With r2SCAN, we obtain for monoclinic Ba3PtZrS6 in Cc a compression modulus of 45 GPa. Calculations on LiAlC in F-43m with r2SCAN+rVV10 yield a compression modulus of 138 GPa. Calculations on orthorhombic MgBeAl3BO8 in Pmn2_1 with r2SCAN yield a compression modulus of 203 GPa. Calculations on NaMn2FeO6 in C2/m with r2SCAN+U yield a compression modulus of 69 GPa. With r2SCAN, we obtain for orthorhombic LaCu5P3 in Cmcm a compression modulus of 123 GPa. With r2SCAN, we obtain for orthorhombic SrUPt2 in Pmmn a compression modulus of 69 GPa. Calculations on cubic Cs2Mo3Te4 in Pm-3m with r2SCAN yield a compression modulus of 16 GPa. Calculations on tetragonal Th2Co14B in P4_2/mnm with r2SCAN yield a compression modulus of 167 GPa. With r2SCAN, we obtain for monoclinic Cu2W4O13 in Cc a compression modulus of 63 GPa. Calculations on monoclinic Y2MgNiO6 in P2_1/m with r2SCAN+U yield a compression modulus of 178 GPa. Calculations on Hf5GaSb3 in P63/mcm with r2SCAN yield a compression modulus of 128 GPa. With r2SCAN, we obtain for hexagonal ZrP in P6_3/mmc a compression modulus of 142 GPa. Calculations on rhombohedral Ni3MnO6 in R3 with r2SCAN+U yield a compression modulus of 211 GPa. With r2SCAN+rVV10, we obtain for defect chalcopyrite HgAl2S4 a compression modulus of 46 GPa. Calculations on tetragonal TiVCo2SnBi in P-4m2 with r2SCAN yield a compression modulus of 148 GPa. Calculations on LuZr12C8O8 in R-3m with r2SCAN yield a compression modulus of 138 GPa. Calculations on tetragonal Ni2IrPd7 in P4/mmm with r2SCAN yield a compression modulus of 199 GPa. With r2SCAN+U, we obtain for monoclinic Zn2Ni3O8 in C2/m a compression modulus of 172 GPa. Calculations on rhombohedral Ti3Au2C2Sb in R3m with r2SCAN yield a compression modulus of 136 GPa. Calculations on CuPt-type InGaAs2 with r2SCAN yield a compression modulus of 63 GPa. With r2SCAN, we obtain for Ti2TaO2N in P3121 a compression modulus of 251 GPa. With r2SCAN+rVV10, we obtain for MnO2 in Pnma a compression modulus of 209 GPa. As measured, MnO2 (pyrolusite, P42/mnm) has a bulk modulus of 260 GPa (isothermal). With r2SCAN+rVV10, we obtain for In2S3 in Ia-3 a compression modulus of 72 GPa. Experimentally, In2S3 (I41/amd) has a bulk modulus of 63 GPa (powder, high-pressure X-ray diffraction). Calculations on B33 ZrNi with r2SCAN yield a compression modulus of 147 GPa.